Computed values

Si2SeS2 [Cc] was studied in N12 (remark: without LO-TO splitting), where its highest zone-center phonon frequency equals 587 cm⁻¹.
Within HSE06 hybrid DFT, β-Mg2Si (+2% isotropic strain within the (110) plane) is found to have a calculated smallest direct gap of 2.255 eV. Experiment gives unstrained Mg2Si (Fm-3m) a smallest direct gap of 2.17 eV (roughly, at 77 K, by reflectivity).
Cl1 Mg1 P1 Sr1 [P3m1, trigonal] was studied in r2SCAN meta-GGA, where its lowest optical phonon at the zone centre (negative if imaginary) equals 127.4 cm⁻¹, its mean lattice thermal conductivity at 300 K equals 5.575 W/(m K), its lattice thermal conductivity across the c axis at 300 K equals 6.519 W/(m K), its lattice thermal conductivity along the c axis at 300 K equals 3.689 W/(m K) and its mean lattice thermal conductivity at 300 K with a single isotope of each element equals 5.668 W/(m K).
Al1 Cu2 Ga1 Se4 [I-4, tetragonal] was studied in AM05, where its calculated smallest direct gap equals 0.559 eV.
AuPO4 [C2/c] was studied in DFT (PBEsol), where its calculated smallest direct gap equals 1.799 eV.
Within DFT (PBEsol), Ca1 O2 Sr1 [I4_1/amd, tetragonal] (uniaxial strain ε = +1.5% along [110]) is found to have an energy relative to the unstrained cell of 1.659 meV/atom and a uniaxial stress, positive in tension of 2.318 GPa.
Within BLYP, Hg1 P2 Sr2 [I4/mmm, tetragonal] is found to have an elastic constant C44 of -4.18 GPa.
Au1 Ba1 Bi1 Sr1 [F-43m, cubic] was studied in DFT-LDA, where its formation energy equals -0.87 eV per atom.
Mg1 N2 Zn2 [P-3m1, trigonal] (+1% isotropic strain within the (0001) plane) was studied in LAK, where its calculated smallest direct gap equals 0.966 eV.
CaO [P63/mmc] (+0.75% biaxial strain in the (0001) plane) was studied in rigid-ion Morse (force field), where its volume equals 13.9 Å³ per atom. Measurements on unstrained CaO (Fm-3m) find a volume of 13.91 Å³/atom (diffraction).
Within DFT-LDA, Ag2 Cd1 S4 Si1 [Pmn2_1, orthorhombic] (-2.4% isotropic strain within the (010) plane) is found to have a calculated band gap of 0.86 eV. When unstrained Ag2 Cd1 S4 Si1 (Pmn21) is measured, the band gap is 2.56 eV (powder, diffuse reflectance).
Within HSE06 hybrid DFT, Ca3S2Se [P-3m1] is found to have a calculated band gap of 3.14 eV.
cubic MgZrF6 was studied in DFT-LDA (remark: doubtful: it includes the strain energy of another functional's geometry), where its formation energy equals -3.93 eV per atom.
Within DFT (PBEsol), Ca1 S2 Sr1 [R-3m, rhombohedral] is found to have a lowest optical phonon at the zone centre (negative if imaginary) of 130.9 cm⁻¹, a mean electronic relative permittivity of 5.051, a long-wavelength refractive index (mean over directions) of 2.248 and a birefringence (extraordinary less ordinary index) of 0.004.
Within r2SCAN+rVV10, Mo2 S1 Se2 Te1 [P3m1, trigonal] is found to have a lowest optical phonon at the zone centre (negative if imaginary) of 25.33 cm⁻¹.
Within HSE06 hybrid DFT, Au1 Cd4 Zr1 [P6/mmm, hexagonal] is found to have a calculated band gap of 0.00 eV.
Within LAK, Pd3 S5 Te1 [Cm, monoclinic] is found to have a density of states within about 0.4 eV of the Fermi level of 0.281 states/eV per atom.
Br2 H5 N1 [Imm2, orthorhombic] (at 4 GPa) was studied in DFT-LDA, where its calculated smallest direct gap equals 5.793 eV.
Al1 Cl4 Cu1 [I-4, tetragonal] was studied in r2SCAN meta-GGA, where its highest zone-centre vibration of the computed cell equals 498.9 cm⁻¹.
Ba2 Be1 N2 [I4/mmm, tetragonal] (uniaxial strain ε = -1.5% along [100]) was studied in HSE06 hybrid DFT, where its calculated smallest direct gap equals 1.615 eV.
Within DFT (PBEsol), As4 Be1 Ge2 Mg1 [I-4, tetragonal] (in the MgBeSi2As4 lattice) (remark: without LO-TO splitting) is found to have a highest zone-center phonon frequency of 517 cm⁻¹.
WMo3 [Cmmm] was studied in r2SCAN meta-GGA (remark: without LO-TO splitting), where its highest zone-center phonon frequency equals 261 cm⁻¹.
B3 N1 P2 [Imm2, orthorhombic] (uniaxial strain ε = +1.2% along [001]) was studied in r2SCAN meta-GGA, where its lowest optical phonon at the zone centre (negative if imaginary) equals 309.4 cm⁻¹, its mean lattice thermal conductivity at 300 K equals 90.98 W/(m K) and its mean lattice thermal conductivity at 300 K with a single isotope of each element equals 95.67 W/(m K).
Within DFT-LDA, As1 Bi1 Ga2 [I-42d, tetragonal] is found to have a volume of 26.1 Å³ per atom.
Within r2SCAN meta-GGA, Al1 As6 Ga2 In3 [P3m1, trigonal] is found to have a hole mass (harmonic mean over directions) of 0.112 m_e.
C2 Si1 Ti1 [P3m1, trigonal] was studied in HSE06 hybrid DFT, where its lattice constant a equals 3.230 Å, its lattice constant c equals 5.102 Å, its density equals 3.600 g/cm³, its mean distance to the nearest neighbour equals 1.912 Å, its shortest distance from Ti to its first shell of neighbours equals 1.964 Å and its longest distance from Ti to its first shell of neighbours equals 2.100 Å.
Within PET-OMat-S (machine-learned potential), FeRhF6 [R-3] is found to have a shear modulus (Hill average) of 34.13 GPa, a Young's modulus (Hill average) of 77.28 GPa, an elastic constant C11 of 71.37 GPa, an elastic constant C12 of -8.79 GPa, an elastic constant C13 of 32.23 GPa and an elastic constant C33 of 94.72 GPa.
Within DFT (PBEsol), F1 Na3 Te1 [Pm-3m, cubic] (uniaxial strain ε = +3.6% along [111]) is found to have a static dielectric constant of 11.5.
C1 N2 Ti2 V1 [Imm2, orthorhombic] was studied in r2SCAN meta-GGA, where its density of states within about 0.2 eV of the Fermi level equals 0.455 states/eV per atom, its Drude plasma energy (mean over directions) equals 5.369 eV and its resistivity times mean free path, ρλ (mean over directions) equals 8.233 10⁻¹⁶ Ω m².
Ruddlesden-Popper Ba2SnO4 (uniaxial strain ε = +1% along [001]) was studied in HSE06 hybrid DFT, where its volume equals 16.4 Å³ per atom. In experiments on unstrained Ba2SnO4 (I4/mmm), the volume is 16.17 Å³/atom (diffraction).
Rb4 S4 Se1 Te1 [Cm, monoclinic] was studied in HSE06 hybrid DFT, where its density equals 3.413 g/cm³, its mean distance to the nearest neighbour equals 2.748 Å, its lattice constant a equals 10.75 Å, its lattice constant b equals 7.714 Å, its lattice constant c equals 7.943 Å and its β of the conventional cell equals 91.03 °.
Fe5 Ir1 [Cmmm, orthorhombic] was studied in DFT (PBEsol), where its density of states within about 0.2 eV of the Fermi level equals 0.930 states/eV per atom, its spin polarisation near the Fermi level equals 22.99 %, its shear modulus (Hill average) equals 95.96 GPa, its Young's modulus (Hill average) equals 249.2 GPa, its largest spin moment on one atom equals 2.538 μB and its Poisson's ratio (Hill average) equals 0.298.